{"formula": "rhombohedral dicalcium nitride", "sg": "R-3m", "xc": "SCAN", "single-crystal elastic constant C33 [GPa]": 56.7, "single-crystal elastic constant C44 [GPa]": 3.5, "single-crystal elastic constant C66 [GPa]": 39.5}
{"formula": "tetragonal O5S2Sm2Ti2", "sg": "I4/mmm", "xc": "HSE06+D3", "remark": "4f levels left out", "calculated band-gap energy [eV]": 2.0, "measured": "band gap = 2.13 eV"}
{"formula": "monoclinic I6Pb5S2", "sg": "C2/m", "xc": "rev-vdW-DF2", "formation enthalpy [eV per atom]": -0.6}
{"formula": "cubic zinc potassium cyanide", "sg": "Fd-3m", "xc": "HSE06", "calculated band-gap energy [eV]": 7.9}
{"formula": "bcc tungsten", "xc": "PBE0", "volume per atom [Å3/atom]": 16, "measured": "volume = 15.85 Å³/atom (diffraction)"}
{"formula": "orthorhombic EuLiPSe4", "sg": "Ama2", "xc": "vdW-DF3-opt2", "remark": "in its own antiferromagnetic order", "net spin moment [μ_B/atom]": 0.0}
{"formula": "hcp thulium", "sg": "P6_3/mmc", "xc": "PBEsol", "longitudinal sound speed cl [km/s]": 3.07, "transverse sound velocity vt [km/s]": 1.84, "T_Debye [K]": 197, "measured": "longitudinal speed of sound = 3.009 km/s (293 K), transverse speed of sound = 1.77 km/s, Debye temperature = 200 K (low-temperature limit)"}
{"formula": "orthorhombic KGaSnSe4 (potassium gallium tin selenide)", "sg": "I222", "case": "using the r2SCAN-rVV10 relaxed structure", "xc": "an optimally tuned hybrid with spin-orbit coupling", "calculated min. direct gap [eV]": 3.31, "measured": "KGaSnSe4 (γ, cubic, Pa-3): band gap = 2.1 eV"}
{"formula": "TiOCl", "sg": "Pmmn", "xc": "r²SCANh", "single-crystal elastic constant C33 [GPa]": 14.5, "single-crystal elastic constant C44 [GPa]": 5.8, "single-crystal elastic constant C66 [GPa]": 51.6}
{"formula": "matlockite-type barium fluoride chloride", "sg": "P4/nmm", "xc": "PBE", "formation enthalpy [eV per atom]": -3.3}
{"formula": "CsCl-type MgY", "xc": "r²SCAN0", "volume per atom [Å3/atom]": 28, "measured": "volume = 27.20 Å³/atom (diffraction)"}
{"formula": "scheelite-type potassium periodate", "xc": "HSE06+D3", "remark": "of the electrons alone, at long wavelengths", "optical index n": 1.60, "refractive index anisotropy (Δn)": 0.0248, "measured": "refractive index = 1.6205 (tetragonal, at 589 nm)"}
{"formula": "SrIn2As2", "sg": "P63/mmc", "xc": "optB86b-vdW", "formation enthalpy [eV per atom]": -0.6}
{"formula": "C49 zirconium disilicide", "xc": "B3LYP", "formation enthalpy [eV per atom]": -0.5, "measured": "formation enthalpy = -159.4 kJ/mol (orthorhombic, 298 K)"}
{"formula": "cubic yttrium hexaboride", "sg": "Pm-3m", "xc": "HSE06+D3", "formation enthalpy [eV per atom]": -0.5}
{"formula": "m-gallium(II) telluride", "xc": "PBE0", "formation enthalpy [eV per atom]": -0.5, "measured": "formation enthalpy = -78.8 kJ/mol (298 K, calorimetry)"}
{"formula": "B1 sodium hydride", "xc": "SCAN", "lattice parameter a [Å]": 4.744, "measured": "a = 4.89 Å (rock salt)"}
{"formula": "spinel zinc cobaltite", "xc": "r²SCAN+U", "formation enthalpy [eV per atom]": -1.4}
{"formula": "L12 AlZr3", "xc": "SCAN", "volume per atom [Å3/atom]": 21, "measured": "volume = 21.18 Å³/atom (diffraction)"}
{"formula": "scheelite-type calcium molybdate", "xc": "r²SCANh", "formation enthalpy [eV per atom]": -2.7, "measured": "formation enthalpy = -1546 kJ/mol, or -2.6705 eV/atom (powellite, tetragonal, 298 K)"}
{"formula": "monoclinic BaAl4Se7 (barium aluminum selenide)", "sg": "Pc", "xc": "r²SCAN", "cohesive energy E_coh [eV per atom]": 4.14}
{"formula": "rock-salt lithium fluoride", "xc": "r²SCAN", "volume per atom [Å3/atom]": 8, "measured": "volume = 8.17 Å³/atom (diffraction)"}
{"formula": "chalcopyrite copper gallium disulfide", "xc": "vdW-DF-cx", "rigidity modulus μ of the isotropic aggregate [GPa]": 35.7, "isotropic Young's modulus [GPa]": 93.9, "Poisson's ratio (polycrystalline average)": 0.315, "single-crystal elastic constant C11 [GPa]": 113, "single-crystal elastic constant C12 [GPa]": 69.3, "single-crystal elastic constant C13 [GPa]": 70.3}
{"formula": "zinc-blende InAs", "sg": "F-43m", "xc": "PBE0", "volume per atom [Å3/atom]": 28, "measured": "volume = 27.79 Å³/atom (diffraction)"}